Simulation summary

Within DFT (PBEsol), YNp3Sb4 [Pm-3m] is found to have a density of 9.347 g cm⁻³, an average nearest-neighbour interatomic distance of 3.058 Å, a unit-cell parameter a of 6.115 Å, an average distance between Np and its 6 nearest neighbours of 3.058 Å and an average distance between Y and its 6 nearest neighbours of 3.058 Å. Within DFT (PBEsol), Ni3Ti3GeSi2 [P-62m, #189] is found to have a computed VBM–CBM gap of 0.00 eV. Within r2SCAN+D3(BJ), L12 Rh3Ta is found to have a density of states within about 0.2 eV of the Fermi energy of 0.478 states/eV per atom and a Fermi-surface average of vF of 5.684 10⁵ m/s. CdSn4Se5 [I4/m] was studied in DFT (PBEsol) (remark: without LO-TO splitting), where its highest optical phonon frequency at Γ equals 137 1/cm. CoFePBr [Pmm2, #25] was studied in rev-vdW-DF2, where its V/N equals 17.2 Å³ per atom. Y2TeS(11-20) [P6_3/mmc, #194] (6.0-Å-thick slab) was studied in vdW-DF2, where its E_vac − EF equals 3.54 eV. Within DFT (PBEsol), a neutral B vacancy defect (site 1 of 2) in Al3InB2P6 [P3m1, #156] (36-atom host supercell, chemical potentials taken from the elemental phases) (remark: doubtful) is found to have a formation enthalpy of 1.55 eV. Within DFT (PBEsol), a neutral Sc vacancy defect (13-fold site) in PtIr2Sc4 [R-3m, #166] (28 atoms/cell) is found to have a density of states within about 0.4 eV of the Fermi energy of 0.522 states/eV per atom. LuNaO2(10-10) [R-3m, #166] (9.5-Å-thick slab) was studied in HSE06 hybrid DFT, where its average nearest-neighbour interatomic distance equals 2.152 Å, its slab thickness between the outermost nuclei equals 9.642 Å and its separation of the closest pair of atoms equals 2.032 Å. Within HSE06 hybrid DFT, ZnRhIrTa [I-4m2, #119] is found to have a density of states within about 0.4 eV of the Fermi energy of 0.226 states/eV per atom. A neutral Pd vacancy defect in GaPd2Ba [Pmmn, #59] (32-atom host supercell, chemical potentials taken from the elemental phases) was studied in DFT (PBEsol), where its formation enthalpy equals 1.25 eV. Within r2SCAN meta-GGA, a neutral In-on-P antisite (site 1 of 3) in Ga5InP6 [P-4m2, #115] (24 atoms/cell) is found to have an average outward movement of the atoms coordinating the defect site of 0.192 Å and a maximum atomic displacement in the host lattice of 0.204 Å. The (110) surface of CaIr2Sn2 [P4/nmm] (6.5 Å film) was studied in HSE06 hybrid DFT, where its computed VBM–CBM gap equals 0.00 eV. Within BEEF-vdW, RhIrBaSi2(100) [I-4m2, #119] (6.1-Å-thick slab) is found to have an E_vac − EF of 3.67 eV. The (10-10) surface of La3Sb2S [P-3m1] (15.3 Å film) was studied in PET-OMat-S (machine-learned potential), where its γ_surf equals 1.05 J m⁻². Within r2SCAN meta-GGA, a substitutional Cd impurity at the Na site in Ti6Na2O13 [C2/m, #12] (1/4 substitution) is found to have a total magnetization of the cell of 1 μ_B and a largest local magnetic moment (spin contribution) of 0.178 μ_B. A substitutional Ti impurity at the Ga site in hexagonal GaN (1/24 substitution) was studied in DFT (PBEsol), where its energy of substitution equals -0.39 eV. Ta2Ti3Ge3 [P6_3/mcm, #193] was studied in LAK, where its density of states within about 0.4 eV of the Fermi energy equals 0.644 states/eV per atom. A neutral At-on-Te antisite in Rb2TeAt6 [I4/m] (36-atom cell) was studied in M08-HX (remark: doubtful), where its computed largest eigenvalue gap in the neighborhood of the Fermi level equals 2.413 eV. V substituting for In in YInO3 [P63cm] (1 in 6) was studied in DFT (PBEsol) (remark: doubtful: the moment doesn't fit the electron count, so bands are partly filled on this k-mesh), where its computed largest eigenvalue gap in the neighborhood of the Fermi level equals 2.301 eV and its computed HOMO-LUMO energy gap ΔEHL equals 0.000 eV. When undoped YInO3 (P63cm) is measured, the band gap is 3.8 eV (powder, diffuse reflectance edge). Within HSE06 hybrid DFT, Co2NbMg(110) [Fm-3m, #225] (8.4-Å-thick slab) is found to have an E_vac − EF of 4.32 eV. Within r2SCAN+D3(BJ), Mo3S5Te [Cm, #8] is found to have an E_f of -0.92 eV atom⁻¹. Within HSE06 hybrid DFT, the (110) surface of CaLaZn [I4mm] (5.1 Å film) is found to have a density of states within about 0.2 eV of the Fermi energy of 1.110 states/eV per atom. Within DFT-LDA, Rh3Ir(110) [Pmmm, #47] (6.6-Å-thick slab) is found to have a density of states within about 0.2 eV of the Fermi energy of 1.540 states/eV per atom.